Simulation summary

Compound; Space group; System; Functional; Result; measured
PdSeS; Pca21; (100) surface, 11.7 Å film; PBE; surface energy γ 0.5 J m-2; -
rhombohedral ordered In₀.₅Ga₀.₅P; R-3m; -; PBE; "lattice constant a 3.788 Å; unit cell dimension c 18.48 Å"; -
orthorhombic K₂MnTe₂; Ibam; -; PBE; V/N 38 A^3/atom; volume = 36.25 Å³/atom (diffraction)
monoclinic BiSb₃SeTe₅; Cm; isolated sheet, 1-layer; LDA; IP 5.2 eV; -
CaGaSi3; Fmm2; -; PBE; "density 3.332 g/cm³; ⟨d_NN⟩ 2.638 Å; lattice constant a 6.215 Å; lattice constant b 6.834 Å; unit cell dimension c 9.107 Å; mean bond length at the Ga site for 5-fold coordination 2.552 Å"; -
AlB3N4; -; sheet; PBEsol; "⟨d_NN⟩ 1.497 Å; thickness t measured between outermost atomic centres 0.000 Å; lattice constant a 5.343 Å; mean bond length at the B site for 3-fold coordination 1.491 Å; mean bond length at the Al site for 3-fold coordination 1.706 Å"; -
trigonal In₂GaAlP₄; P3m1; (11-20) facet, 6.1 Å thick film; PBEsol; calculated smallest valence-to-conduction band gap at the same k-point 1.188 eV; -
cubic RuCoNiAl; F-43m; (110) facet, 4.1 Å thick film; PBEsol; net magnetization 0.6 μ_B/atom; -